Simulation summary

## Na4Li2PtAs4 (space group P4/mnc)
HSE06 results
calculated E<sub>gap</sub>: 0.35 eV

## YCuThTe<sub>4</sub> (space group P2/m, No. 10)
r²SCAN+D4 results
cell volume per atom: 33.0 Å3/atom

## CuMg4O5 (space group I4/m)
r²SCAN+U results
calculated smallest valence-to-conduction band separation at the same k-point: 1.86 eV

## Na<sub>3</sub>LaH<sub>2</sub>O<sub>2</sub> (space group I4/mmm, No. 139)
HSE06 results
ΔH<sub>f</sub>: -1.41 eV/atom

## TcN (space group Pm-3m, No. 221), (221) surface
r2SCAN results
surface energy: 2.07 J/m²

## PbBi<sub>3</sub>Ge<sub>5</sub>O<sub>14</sub>(AsO<sub>4</sub>) (space group P1, No. 1)
r²SCANh results
calculated smallest valence-to-conduction band separation at the same k-point: 4.06 eV
calculated E<sub>g</sub>^SOC: 3.87 eV
E<sub>compound</sub> − E<sub>competing</sub> phases: 43 meV per atom

## LiCo2Ni2 (space group P-3m1)
r2SCAN results
density: 7.38 g cm⁻³
E<sub>compound</sub> − E<sub>competing</sub> phases: 70 meV per atom
atomisation energy per atom: 4.02 eV/atom
DOS(E<sub>F</sub>): 0.82 per eV per atom

## YNi2Si2 (space group I4/mmm), (103) surface, no spin
r2SCAN results
surface energy: 1.58 J/m²

## YThCu<sub>6</sub>Be<sub>4</sub> (space group P6/mmm, No. 191), (11-22) surface
r2SCAN results
surface energy: 1.64 J/m²

## BaSc<sub>2</sub>IrGe (space group P4/nmm, No. 129)
r2SCAN results
shear modulus: 18 GPa
Young's modulus: 41 GPa

## bixbyite Sc<sub>2</sub>O<sub>3</sub>
r²SCAN+rVV10 results
cell volume per atom: 11.8 Å3/atom
experiment: volume 11.89 Å³/atom (296 K, diffraction)

## Ti<sub>2</sub>PSe<sub>2</sub> (space group R-3m, No. 166)
r2SCAN results
bulk modulus B<sub>0</sub>: 40 GPa